1. tetragonal Mg2Pb2SnSe5 [I4/mmm, no. 139], at 4 GPa: DFT-HSE06 theoretical lowest direct bandgap 0.382 eV
2. orthorhombic C12H8O4S4 [C2221, no. 20]: sX-LDA theoretical lowest direct bandgap 2.086 eV
3. monoclinic CsK2Ag3C6 [C2/m, no. 12]: mBJ theoretical lowest direct bandgap 3.501 eV
4. cubic K3SbO4 [P-43n, no. 218], -3% biaxial strain in the (001) plane: DFT-HSE06 theoretical lowest direct bandgap 4.550 eV, strain energy per atom 9.734 meV atom⁻¹, mean in-plane stress (negative in compression) -2.468 GPa
5. monoclinic C6H21GaN3P [Cc, no. 9]: DFT (LDA) theoretical lowest direct bandgap 4.183 eV
6. tetragonal SbSO [I4/mmm, no. 139]: DFT-HSE06 (remark: doubtful) theoretical lowest direct bandgap 1.342 eV
7. MgCdC2N4 [R-3m], on the lattice of MgZnC2N4: DD-r2SCANH theoretical lowest direct bandgap 5.571 eV
8. Ca2AuO2Cl [R-3m], -1% biaxial strain in the (0001) plane: RS-DDH theoretical lowest direct bandgap 4.752 eV
9. rhombohedral Al7PAs2Sb4 [R3m, no. 160], at 4 GPa: DFT-HSE06 theoretical lowest direct bandgap 1.186 eV, hole effective mass (harmonic mean over directions) 0.301 m0
10. NaLiCrO4 [I-4]: DFT-HSE06 theoretical lowest direct bandgap 4.689 eV
11. tetragonal ordered Hg0.2Mg0.8S [I-4, no. 82], +1.5% uniaxial strain along [110]: DFT-HSE06 theoretical lowest direct bandgap 3.416 eV, hole effective mass (harmonic mean over directions) 0.682 m0, strain energy per atom 0.722 meV atom⁻¹, tension-positive uniaxial stress 0.688 GPa
12. thiourea (CH4N2S) phase VI [Pnma, no. 62], at 6 GPa: r2SCAN+rVV10 theoretical lowest direct bandgap 3.259 eV
13. trigonal ordered Cd0.5Zn0.5Se [P3m1, no. 156], -2.4% biaxial strain in the (0001) plane: DFT-HSE06 theoretical lowest direct bandgap 1.410 eV; vs experimental value: unstrained Cd0.5Zn0.5Se (alloy, F-43m): band gap = 2.1 eV (experimental value quoted from Adachi's 2009 compilation)
14. rhombohedral NaRhSe2 [R-3m, no. 166]: WC theoretical lowest direct bandgap 0.655 eV
15. orthorhombic Sr3SiO [Imma, no. 74]: r2SCANh theoretical lowest direct bandgap 0.751 eV; vs experimental value: Sr3SiO (Pnma): optical gap = 0.84 eV (from a Tauc plot for a direct gap, at room temperature, by diffuse reflectance, on a pressed powder)
16. YAB (YAl3B4O12) [R32, no. 155], at 16 GPa: HSE12s theoretical lowest direct bandgap 8.008 eV; vs experimental value: YAl3B4O12 (R32) at ambient pressure: optical gap = 7.29 eV (vacuum-ultraviolet transmission cutoff)